intermetallic SmAu2Al2 (space group P4/nmm) by r²SCAN -> bulk modulus 111 GPa
intermetallic La3In2Ga (space group P-3m1) by r²SCAN -> bulk modulus 53 GPa
thiourea (CH4N2S) (space group Pnma) by r2SCAN+rVV10 -> bulk modulus 12 GPa; vs measured: bulk modulus = 7.68 GPa (at 273 K, from ultrasonic elastic constants, on a single crystal)
intermetallic Ag4GaAl8 (space group Pm) by r²SCAN -> bulk modulus 82 GPa
MgTi2Mo (space group P4/mmm) by r²SCAN -> bulk modulus 98 GPa
Cu2AsTe4 (space group P-42m) by r2SCAN+rVV10 -> bulk modulus 43 GPa
intermetallic Cu2Ag3Zn4 (space group C2/m) by r²SCAN -> bulk modulus 114 GPa
LaCu2InSi (lanthanum copper indium silicide) (space group P4/nmm) by r²SCAN -> bulk modulus 95 GPa
BaSeO3 (space group P21/m) by r²SCAN -> bulk modulus 50 GPa
Na5InS4 (sodium indium sulfide) (space group P21/m) by r²SCAN -> bulk modulus 27 GPa
intermetallic YAlSn2 (space group P4/mmm) by r²SCAN -> bulk modulus 67 GPa
antiperovskite Ni3ZnC by r²SCAN -> bulk modulus 214 GPa